Calculated properties

optPBE-vdW gives SiP (space group R$\bar{3}$m, No. 166) (at 3 GPa) a wavenumber of the lowest-lying optical phonon at the Brillouin zone centre (negative if imaginary) of 110.4 cm⁻¹. DFT (PBEsol) gives the lead oxide PbO$_2$ (space group I4$_1$/amd, No. 141) (+3% biaxial strain in the (100) plane, other dimensions held) (remark: without LO-TO splitting) a highest Γ-point phonon frequency of 576 cm⁻¹. As measured, unstrained PbO2 (P42/mnm) has a highest zone-centre phonon of 653 cm⁻¹ (Raman). HSE06 hybrid DFT predicts that Zn$_4$Sn$_3$GeN$_8$ (space group P1, No. 1) has a mean interatomic distance between tin and its 4 nearest neighbouring atoms of 2.052 Å. HSEsol gives B2 MnRh (+0.8% biaxial strain in the (110) plane) a net spin moment of 2.4 μB per atom. r2SCAN meta-GGA predicts that the calcium aluminum telluride CaAl$_2$Te$_4$ (space group P4/nbm, No. 125) (+0.5% biaxial strain in the (001) plane) has a wavenumber of the lowest-lying optical phonon at the Brillouin zone centre (negative if imaginary) of 41.59 cm⁻¹, a ⟨ε$_∞$⟩ of 6.904 and an isotropically averaged refractive index n(λ → ∞) of 2.627. r²SCAN+D3(BJ) gives the nickel selenide NiSe$_2$ (space group P$\bar{3}$m1, No. 164) (-1.2% biaxial strain in the (0001) plane) a N(E) within ~0.2 eV of E$_F$ of 0.431 states/eV per atom, a mean carrier speed at the Fermi energy of 4.972 10⁵ m/s, a ΔE vs. the undeformed cell of 3.220 meV atom⁻¹ and an avg. in-plane stress (+ = tension) of -2.437 GPa. PET-OMAD-S (machine-learned potential) predicts that the Ba-Sr-Zn compound BaSr$_2$Zn (space group P4mm, No. 99) (remark: without LO-TO splitting) has a highest Γ-point phonon frequency of 106 cm⁻¹. optB86b-vdW predicts that the Ti-Zn compound TiZn$_2$ (space group P$\bar{3}$m1, No. 164) (on the lattice of ScZn2) has a N(E) within ~0.2 eV of E$_F$ of 0.725 states/eV per atom.